Calculated properties

Formula	Symmetry	Case	Functional	Volume per atom [Å³ per atom]	expt.
Al<sub>5</sub>FeV<sub>2</sub>	Cmmm, orthorhombic	-	PBEsol	14.2	-
Ni<sub>3</sub>Pb<sub>4</sub>PdPt<sub>4</sub>	I4mm, tetragonal	biaxially strained by -1.5% in the (100) plane	PBEsol	17.2	-
CsBiCl6	R-3m	-	r2SCAN	34.7	-
ordered Ta<sub>3</sub>W<sub>0.5</sub>Mo<sub>0.5</sub>	Fmmm, orthorhombic	-	r2SCAN	17.5	-
Sc5Ga3N8	Cmmm	-	HSE06	10.7	-
tetrataenite (FeNi)	-	-	SevenNet-l3i5 (machine-learned potential)	11.3	volume = 11.49 Å³/atom (diffraction)
NbNi<sub>2</sub>Ru<sub>2</sub>W	Imm2, orthorhombic	-	HSE06	13.6	-
In4SSeTe2	No. 160	-	vdW-DF3-opt1	31.1	-
cubic palladium diselenide	-	-	AM05	19.4	PdSe2 (Pbca): volume = 21.20 Å³/atom (diffraction)
L12 GeNi<sub>3</sub>	-	P = 9 GPa	PET-OMat-S (machine-learned potential)	10.9	-
SrPbHfNbO6	P4/nmm, tetragonal	-	MACE-MPA-0 (machine-learned potential)	14.0	-
AuY<sub>4</sub>Zn	P4/mmm, tetragonal	-	OFR2	26.0	-
ordered Mg<sub>0.75</sub>Zn<sub>0.25</sub>O	Pmmm, orthorhombic	-	PBEsol	9.4	-
Cs<sub>2</sub>F<sub>6</sub>Tc	P-3m1, trigonal	-	r2SCAN	18.6	volume = 18.66 Å³/atom (200 K, diffraction)
BiInNiPd	P4mm, tetragonal	-	r2SCAN	19.2	-
AgBiS	P1, triclinic	P = 8 GPa	PET-OMAD-S (machine-learned potential)	19.8	-
AsGaInP	Pmm2, orthorhombic	-	PBEsol	24.0	-
NbPtS2TeSe	P1	P1 order with 80% unlike pairs	r2SCAN+D3(BJ)	21.8	-
tantalum	Pm-3n, cubic	-	EAM (force field)	18.5	Ta (P-421m): volume = 18.41 Å³/atom (diffraction)
Ga2As2Se3Te3	P2/m	-1% uniaxial strain along [010]	PET-MAD-S 1.6 (machine-learned potential)	26.1	-
HfNb<sub>2</sub>S<sub>8</sub>Ta	C2/m, monoclinic	biaxially strained by +3% in the (100) plane	rVV10	21.4	-
In<sub>2</sub>ScSe<sub>2</sub>Si	C2/c, monoclinic	P = 1 GPa	PBEsol	22.5	-
Ga<sub>2</sub>NSb	P3m1, trigonal	-	SevenNet-l3i5 (machine-learned potential)	18.5	-
Sr2Cu2Al	R-3m	-1.2% biaxial strain in the (0001) plane	PET-OMat-S (machine-learned potential)	28.8	-
LaY2RhPd2Al3	Amm2	-3% uniaxial strain along [001]	PET-OMat-S (machine-learned potential)	20.5	-
Li3SeH	Pm-3m	-	MS2	12.0	-
ordered In<sub>0.8</sub>Ga<sub>0.2</sub>Sb	R-3m, rhombohedral	-	PET-MAD-S 1.6 (machine-learned potential)	27.2	-
Ge<sub>4</sub>OSTe<sub>2</sub>	Fmm2, orthorhombic	-	PBEsol	25.3	-
C<sub>20</sub>H<sub>18</sub>	C2, monoclinic	-	rVV10	8.7	volume = 9.16 Å³/atom (130 K, diffraction)
BaRhRuSn<sub>2</sub>	P4/nmm, tetragonal	-	r2SCAN	23.4	-
CuGa<sub>2</sub>PSe<sub>2</sub>	I-4m2, tetragonal	-	r2SCAN	21.3	-
ZnSnSb2	I-42d	+1.5% uniaxial strain along [100]	BEEF-vdW	33.7	-